We ran PET-OMat-S (machine-learned potential) on HfTi2Ni2Si3 (Pm) and found that its volume per atom is 15 A^3/atom.

When VSeTe (P-3m1, no. 164) is calculated with DFT-LDA, the N(EF) is 0.348 states/eV per atom, the spin polarization P close to the Fermi level is -10.45 % and the largest atomic spin magnetic moment is 0.759 μ_B.

When TaCuAl2 (I4/mmm, no. 139) (using the TaTiAl2 cell parameters) is calculated with PBE+SOC, the calculated electronic band gap is 0.0 eV.

We ran SevenNet-l3i5 (machine-learned potential) on SnGe3 (P3m1) (+1.5% biaxial strain in the (11-20) plane) and found that its ΔE vs. the undeformed cell is 3.012 meV/atom and its average in-plane stress (tensile positive) is 1.203 GPa.

When SrTiO3 (strontium titanate) (Amm2, no. 38) (-1.5% [001] uniaxial strain) is calculated with PET-MAD-S 1.6 (machine-learned potential), the volume per atom is 12 A^3/atom. When unstrained SrTiO3 (Pm-3m) is measured, the volume is 11.91 Å³/atom (diffraction).

When VNbO4 (Cmmm, no. 65) (under biaxial strain of +2% in the (010) plane) is calculated with PET-OMat-S (machine-learned potential), the volume per atom is 12 A^3/atom.

We ran r2SCANh on Cd5S2Se2Te (I-4m2) (+1.5% biaxial strain in the (100) plane, other dimensions held) and found that its calculated min. direct gap is 1.353 eV.

When Li6MoO6 (R-3, no. 148) is calculated with DFT (PBE) (remark: doubtful), the electron effective mass m* is 1.39 m₀.